ScGaV2O8 [No. 2] by M05-2X -> calculated minimum vertical band gap 7.029 eV
EuFCl [No. 129], +2% uniaxial strain along [001], other dimensions held by PBEsol+SOC -> largest single-site spin moment (m_max) 6.642 Bohr magnetons, maximum absolute m_orb over all atomic sites 0.052 Bohr magnetons
ZnRhSi2 [No. 129] by HSE -> mean atomic volume 14.5 Å3/atom
HfTiZr2Ta4Ge4 [P4mm], +2% uniaxial strain along [100], other dimensions held by r²SCAN -> electronic density of states near the Fermi level (within about 0.4 eV) 0.501 states/eV per atom, energy difference ΔE with respect to the unstrained lattice 4.264 meV per atom, uniaxial stress (tension positive) 3.973 GPa
HfCrIr2 [No. 10] by r²SCAN (remark: doubtful: it includes the strain energy of another functional's geometry) -> E_form -0.46 eV per atom
Bi2Ir2O7 [No. 227], +1.5% biaxial strain in the (111) plane by r2SCAN-L -> mean atomic volume 13.0 Å3/atom
ScAsSb [No. 129] by DFT-LDA (remark: doubtful) -> electronic density of states near the Fermi level (within about 0.2 eV) 0.599 states/eV per atom
SnPdTe3Se [No. 156], +0.75% biaxial strain in the (0001) plane by OFR2 -> electronic density of states near the Fermi level (within about 0.2 eV) 0.418 states/eV per atom
Ni4Cu5Sn3 [No. 156], on the lattice of Ni4Cu5Al3 by HSE03 -> calculated bandgap energy 0.00 eV
BaSr2Ti3O9 [No. 123], -0.5% biaxial strain in the (100) plane by HSE -> calculated minimum vertical band gap 3.453 eV
Ge2H6O2S [No. 63], -1.5% uniaxial strain along [010] by GW (G0W0@HSE06) -> calculated bandgap energy 5.65 eV
rock-salt MgS [No. 225] by DFT-LDA (remark: doubtful: it includes the strain energy of another functional's geometry) -> relative energy E_rel (reference: P3m1 structure) -134.4 meV per atom
FeRh4ZnCd2 [P4/mmm] by GGA-PBEsol (remark: not the ground state) -> total magnetic moment per atom 0.54 Bohr magnetons per atom
Bi2Se2Te [No. 139] by TPSS -> electronic density of states near the Fermi level (within about 0.2 eV) 0.332 states/eV per atom
CuFeBr2I2 [P1] by HSE -> longest Br–neighbour distance in the first coordination sphere 2.495 angstrom
RuNi2Al3 [No. 164], +0.75% biaxial strain in the (11-20) plane by GGA-PBEsol -> mean atomic volume 12.4 Å3/atom
C4H5N3Te [No. 2] by SOGGA11 -> ε∞ (isotropic average) 3.167, directionally averaged long-wavelength refractive index 1.780
Ti2Nb2FeAl7 [Imm2] by PET-OMat-S (machine-learned potential) (remark: without LO-TO splitting) -> maximum zone-center phonon frequency (no LO-TO splitting) 359 cm^-1
Cd3PbS2Te2 [R3m] by r2SCAN+rVV10 -> E_form -0.53 eV per atom
LuGaO3 [No. 74], on the lattice of LaGaO3 by HSE03 -> calculated bandgap energy 4.04 eV
Hf2NbSe3Te3 [No. 156], +2% biaxial strain in the (0001) plane, other dimensions held by r2SCAN+rVV10 (remark: doubtful) -> energy difference ΔE with respect to the unstrained lattice 7.793 meV per atom
RbUO3Cl [No. 11], +3% uniaxial strain along [100] by r²SCAN -> mean atomic volume 21.6 Å3/atom [experiment: unstrained RbUO3Cl (P21/m): volume = 20.88 Å³/atom (296 K, diffraction)]
Mn2V3Pt2Ni3 [No. 123] by PET-OMat-S (machine-learned potential) -> Hill-averaged shear modulus GH 89.41 GPa, E_VRH 230.5 GPa, elastic constant C11 304.2 GPa, elastic constant C12 53.27 GPa, elastic constant C13 157.9 GPa, elastic constant C33 340.3 GPa
YCo [No. 63], on the lattice of YAl by rev-vdW-DF2 -> electronic density of states near the Fermi level (within about 0.2 eV) 1.103 states/eV per atom, ⟨vF⟩ 2.296 10⁵ m/s, spin polarization near the Fermi level -13.42 %, largest single-site spin moment (m_max) 0.888 Bohr magnetons